According to PBE+SOC, MgCd (space group Fd-3m) has an average DOS within approximately ±0.2 eV of the Fermi level of 0.373 states/eV per atom and an average vF of 12.29 10⁵ m/s. At the r2SCAN meta-GGA level, InAlAsBi (space group No. 156) (keeping the InAlAsSb lattice) shows a lowest q = 0 optical phonon frequency ν_opt (minus sign if imaginary) of 21.12 cm⁻¹. At the DFT (PBEsol) level, Cr5P4I4 (space group No. 156) shows an enthalpy of formation of -0.14 eV atom⁻¹. At the PET-OMat-S (machine-learned potential) level, K2LiInCl6 (space group No. 123) shows a lowest q = 0 optical phonon frequency ν_opt (minus sign if imaginary) of -29.89 cm⁻¹. At the DFT (PBEsol) level, CrTi2VC4 (space group No. 12) (+0.8% equibiaxial strain in (100)) shows an average DOS within approximately ±0.2 eV of the Fermi level of 0.476 states/eV per atom, an E(ε) − E(0) of 2.225 meV atom⁻¹ and a mean in-plane stress (negative in compression) of 4.772 GPa. According to AM05, Co2FeGa (space group No. 225) has an average DOS within approximately ±0.2 eV of the Fermi level of 0.326 states/eV per atom, an average vF of 5.390 10⁵ m/s, a spin polarization near the Fermi level of 36.66 % and a maximum atom-resolved spin moment of 2.752 Bohr magnetons. According to HSE06@PBE, zinc germanium nitride (space group No. 14) has a calculated VBM–CBM gap of 3.01 eV. Experimentally, ZnGeN2 (Pna21) has a band gap of 3.4 eV (photoluminescence). At the EAM (force field) level, Fe3Pt6Ni2Ag (space group No. 12) (-2.4% equibiaxial strain in (010)) shows a volume per atom of 13.0 Å3/atom. According to PBE+D3, CaGaSiH (space group No. 156) (keeping the CaGaGeH lattice) (remark: without LO-TO splitting) has an ω_max(Γ) of 1147 cm⁻¹. According to SevenNet-0 (machine-learned potential), LuFe2 (space group No. 227) has a volume per atom of 15.3 Å3/atom. At the SevenNet-0 (machine-learned potential) level, HfZrN2 (space group P4/nmm) (-1% biaxial strain in the (001) plane) shows an E(ε) − E(0) of 3.252 meV atom⁻¹ and a mean in-plane stress (negative in compression) of -4.327 GPa. At the DFT (PBE) level, Pb2ZrSnO6 (space group P4mm) shows a harmonic average of the effective mass of holes over crystal directions of 0.677 m0. According to SevenNet-l3i5 (machine-learned potential), cubic perovskite SrNbO3 (space group Pm-3m) (on the lattice of BaNbO3) has an incompressibility of 147 GPa. At the PBE0 level, spinel zinc thiochromite (space group No. 227) (uniaxial strain ∥ [001]: -1%) shows a calculated VBM–CBM gap of 2.36 eV. At the MEAM (force field) level, MnFeNi6 (space group No. 123) (+1% equibiaxial strain in (100)) shows a volume per atom of 11.4 Å3/atom. At the DFT (PBEsol) level, LaIr3Ge2 (space group No. 191) shows an enthalpy of formation of -0.66 eV atom⁻¹. According to DFT (PBEsol), Na2TiWO6 (space group R3) has a calculated direct band gap of 2.153 eV. At the Stillinger-Weber (force field) level, ordered Cd0.5Zn0.5Se (space group No. 160) (+2% equibiaxial strain in (0001)) shows a volume per atom of 25.7 Å3/atom. At the MACE-MPA-0+D3(BJ) (machine-learned potential) level, elpasolite Cs2LiLaI6 (remark: without LO-TO splitting) shows an ω_max(Γ) of 213 cm⁻¹. At the DFT (PBEsol) level, SRO (space group No. 74) (+1.5% equibiaxial strain in (001)) shows a net spin moment of 0.36 μB/atom. Experimentally, unstrained SrRuO3 (orthorhombic distorted perovskite (GdFeO3 type), Pnma) has a saturation moment per atom of 0.28 μB (high-field magnetization). At the PET-OMAD-S (machine-learned potential) level, TaSiGeC (space group No. 160) shows an enthalpy of formation of 0.29 eV atom⁻¹. At the DFT (PBEsol) level, ordered PdGe0.5Si0.5 (space group No. 4) shows a mean bond length between the Pd site and its 13 nearest neighbours of 2.846 angstrom. According to r2SCAN meta-GGA, a sheet of BiSbTe3 has an average in-plane Young's modulus of the sheet of 58.45 N/m. According to r2SCAN meta-GGA, C15 Laves phase BaPd2 (+1.6% equibiaxial strain in (001)) (remark: doubtful) has an average DOS within approximately ±0.2 eV of the Fermi level of 0.175 states/eV per atom.